Calculated properties

| Formula | Symmetry | System | Theory | Remark | Result | experimental value |
|---|---|---|---|---|---|---|
| PbSnCl4 | Pmn21 | - | r2SCAN+rVV10 | - | E_f -1.34 eV per atom | - |
| Ca | - | (110)-oriented film, around 14 angstroms thick, outermost calcium swapped out for magnesium | PBEsol | - | average DOS within approximately ±0.2 eV of the Fermi level 1.080 states/eV per atom | - |
| alpha-NiS | P63/mmc, #194 | (11-20) slab, 8.5 Å slab | r2SCAN+rVV10 | - | average DOS within approximately ±0.4 eV of the Fermi level 0.730 states/eV per atom | - |
| trigonal ordered Ga0.5Al0.5P0.25As0.75 | P3m1, #156 | point defect Te_{As} (next to 3 Al and 1 Ga), 16.7% Te doping | PBE+D3(BJ) | doubtful: the moment doesn't fit the electron count, so bands are partly filled on this k-mesh | total spin magnetic moment of the cell 0.656 μB; largest local spin magnetic moment μ_spin 0.373 μB | - |
| PdPtGe2 | Pmn21 | - | PBEsol | - | E_f -0.53 eV per atom | - |
| trigonal TiMoN2 | P-3m1, #164 | - | PET-OMAD-S (machine-learned potential) | - | E_f -1.16 eV per atom | - |
| rhombohedral LuInAl2O6 | R3, #146 | - | SevenNet-l3i5 (machine-learned potential) | - | energy relative to the composition-weighted average of LuAlO3 and InAlO3 in their R3c forms 5.965 meV/atom | - |
| zinc-blende CdTe | - | (110) slab, 9.1 Å slab | LDA | - | mean distance to the closest neighbouring atom 2.741 Å; slab thickness between the outermost nuclei 7.309 Å; minimum interatomic distance 2.734 Å | - |
| tetragonal RuCo3Al4 | P4/mmm, #123 | neutral point defect Co_{Al} (14-fold site), 32-atom supercell, elemental reference states | PET-OMat-S (machine-learned potential) | - | E_form 1.74 eV | - |
| PtNi3 | - | (111) film, about 8 Å thick, with Ge for the outermost Pt | r2SCAN | - | average DOS within approximately ±0.2 eV of the Fermi level 0.828 states/eV per atom; near-EF spin polarization -48.53 %; largest local spin magnetic moment μ_spin 0.777 μB | - |
| rhombohedral GaAlO3 | R-3, #148 | - | GLLB-SC | - | calculated minimum direct band gap 6.772 eV | GaAlO3 (alloy, R-3c): band gap 6.45 eV (film, XPS energy-loss onset) |
| orthorhombic Cu2NiSn | Cmcm, #63 | (001) slab, 4.3 Å slab | BLYP | doubtful: it includes the strain energy of another functional's geometry | surface energy σ 0.62 J m⁻² | - |
| Ta2SeS3 | P3m1 | - | LDA | - | average DOS within approximately ±0.4 eV of the Fermi level 0.465 states/eV per atom | - |
| tetragonal Ba3Sr3GaBiO2 | P-4m2, #115 | neutral point defect V_{Ba} (14-fold site), 30-atom supercell, elemental reference states | PBE | - | E_form 0.44 eV | - |
| Ge5SiAsP5 | - | neutral point defect As_{P} (site 3 of 5) in a sheet, cell size N_atoms = 36 | LDA | doubtful | ionization energy 5.84 eV | - |
| orthorhombic ordered Cd0.2Hg0.4Zn0.4Te | Imm2, #44 | (010) slab, 6.7 Å slab | PBEsol | - | electron affinity χ 3.92 eV | - |